First-principles data

formula	space group	case	theory	remark	result	experiment
In4 Ir1 Sc5	#123	-	DFT (PBEsol)	-	bulk modulus B_0 83 GPa	-
Pt3Au12Ag	P4/mmm	-	SG4	-	DOS near E_F (about ±0.4 eV) 0.371 states/eV per atom	-
Mo2 S1 Se7 Ti2	#156	neutral Ti-site vacancy (site 2 of 2), supercell of 36 atoms	MS-PBEl	doubtful: the cells may differ in a second way, such as a distortion that only some of them made, so their differences needn't come from the stated change	DOS near E_F (about ±0.4 eV) 0.319 states/eV per atom	-
C2 Hf4 Si1	#63	-	PET-MAD-S 1.6 (machine-learned potential)	-	cell volume per atom 15 Å³/atom	-
Ba2 Ga4 Pd1 Zn3	#115	neutral Ga on the Zn site (4-fold site), vs. pure elements, 30 atoms/cell	PET-MAD-S 1.6 (machine-learned potential)	-	formation energy -0.3 eV	-
(110)-oriented Ba4 O1 P2 surface	#64	film thickness 16.2 Å	DFT (PBEsol)	-	specific surface energy 0.6 J/m2	-
wolframite-type ScTaO4	-	Hf on the Ta site, 1/4 substitution	SCAN	-	total magnetic moment per cell 1 Bohr magnetons; largest atomic spin magnetic moment 0.138 Bohr magnetons	-
As2 Co1 O6	#162	-	PBEsol+SOC	not the ground state	largest atomic spin magnetic moment 2.631 Bohr magnetons; maximum absolute local orbital moment 0.208 Bohr magnetons	ordered moment = 2.66 μB (for Co, low-temperature neutron powder diffraction)
Pt1 S2 Sn1 Te2	#6	-	r2SCAN+D3(BJ)	-	a-axis lattice constant 5.809 angstrom; lattice parameter b 3.848 angstrom; lattice constant c 6.584 angstrom	-
O8 Sc1 Ta2 Y1	#5	N on the O site (site 4 of 4), 1/16 substitution	DFT (PBEsol)	-	substitutional energy 5.4 eV	-
Au4 Cu1 Ga2 Sr1	#166	Cd on the Cu site, 1/4 substitution	r2SCAN meta-GGA	-	a-axis lattice constant 4.440 angstrom; lattice constant c 28.02 angstrom; mean distance between the dopant and its 8 nearest neighbours 2.792 angstrom; relative change in volume per atom 1.898 %	-
Fe3 Si1 Zr2	#194	-	r2SCAN+rVV10	-	DOS near E_F (about ±0.4 eV) 0.465 states/eV per atom; spin polarization P close to the Fermi level 4.25 %; largest atomic spin magnetic moment 2.232 Bohr magnetons	-
(100)-oriented Cu2 In2 Sb1 surface	#12	film thickness 12.8 Å	HSE06 hybrid DFT	doubtful: it includes the strain energy of another functional's geometry	specific surface energy 0.5 J/m2	-
Pt2 S6 Zr1	#12	two-dimensional structure, number of layers: 2	SevenNet-l3i5+D3(BJ) (machine-learned potential)	-	cleavage energy E_cl 0.5 J/m2	-
TlSe-type InGaSe2	-	-	TASK	-	DOS near E_F (about ±0.4 eV) 0.108 states/eV per atom	-
C4 Hf6 N3 Nb1	#8	neutral Hf-site vacancy (site 4 of 6), supercell of 42 atoms	r2SCAN meta-GGA	-	mean radial shift ⟨Δr⟩ of the defect's first neighbours (negative if inward) 0.119 angstrom; maximum displacement of a host atom from its unrelaxed position 0.121 angstrom	-
(0001)-oriented trigonal Na3InCl6 surface	#163	film thickness 6.2 Å	HSE12s	doubtful: it includes the strain energy of another functional's geometry	specific surface energy 0.2 J/m2	-
Hf2 S4 Se2 Sn1	#8	two-dimensional structure, number of layers: 2	mTASK	-	conduction-band effective mass 0.49 m0	-
Cs4RhO4	C2/m	(010) surface, 9.9 Å film	AM05	-	largest atomic spin magnetic moment 1.467 Bohr magnetons	-
Au3AgZn4	R-3m	(11-20) surface, 4.4 Å film	DFT (PBEsol)	-	DOS near E_F (about ±0.2 eV) 0.403 states/eV per atom	-
BeZn2Te3	Imm2	(100) surface, 4.2 Å film	HSE06 hybrid DFT	-	calculated bandgap energy 3.3 eV	-
Pb2 S2 Se1 Sn2 Te1	#12	-	DFT (PBEsol)	-	cell volume per atom 27 Å³/atom	-
monoclinic WO3	P21/c	Pb substituting for W (site 2 of 2), 1 in 8	r2SCANh	doubtful: a hybrid seldom loses a moment, so this one has probably kept a false state from its start	calculated width of the largest electronic gap close to E_F 2.156 eV; calculated energy gap between occupied and unoccupied states 0.000 eV; total magnetic moment per cell 0.000 Bohr magnetons; largest atomic spin magnetic moment 0.004 Bohr magnetons	undoped WO3 (P21/c): band gap = 2.8 eV (approximate)
(10-10)-oriented Al3 Cu1 Si2 Y3 surface	#189	film thickness 5.9 Å	HISS	-	DOS near E_F (about ±0.2 eV) 0.166 states/eV per atom	-
(001)-oriented Ni7 Zr2 surface	#12	film thickness 17.9 Å	BEEF-vdW	doubtful: it includes the strain energy of another functional's geometry	specific surface energy 2.2 J/m2	-
Al1 C1 O1 Y1	#186	-	HSE06 hybrid DFT	-	calculated width of the largest electronic gap close to E_F 2.225 eV; calculated energy gap between occupied and unoccupied states 2.225 eV	-
(10-11)-oriented Cu2 Sb3 surface	#167	film thickness 14.0 Å	DFT (PBEsol)	-	workfunction 4.5 eV	-
(11-20)-oriented La2 Pd1 Pt3 Sn2 surface	#156	film thickness 9.2 Å	r2SCAN meta-GGA	-	workfunction 3.7 eV	-
CaLa2Ru	C2/m	-	PET-MAD-S 1.6 (machine-learned potential)	-	polycrystalline shear modulus in the Voigt-Reuss-Hill approximation 12.65 GPa; Young's modulus (Voigt–Reuss–Hill average) 32.79 GPa; ν_H 0.296; longitudinal sound velocity v_l (polycrystalline) 2.814 km/s; transverse sound velocity v_t of the polycrystalline aggregate 1.514 km/s; Debye temperature Θ_D from the average sound velocity 159.3 K	-
eta-AuSn4	#68	-	PET-OMAD-S (machine-learned potential)	-	cell volume per atom 25 Å³/atom	AuSn4 (Aea2): volume = 24.84 Å³/atom (diffraction)
Ba1 Cu1 Ir1	#12	Ca on the Ba site, 1/12 substitution	HSE06 hybrid DFT	-	DOS near E_F (about ±0.4 eV) 0.278 states/eV per atom	-
chalcopyrite ZnSiAs2	I-42d	-	DFT-LDA	-	calculated width of the largest electronic gap close to E_F 1.079 eV; calculated energy gap between occupied and unoccupied states 1.079 eV	band gap = 1.7 eV (chalcopyrite, 300 K, direct)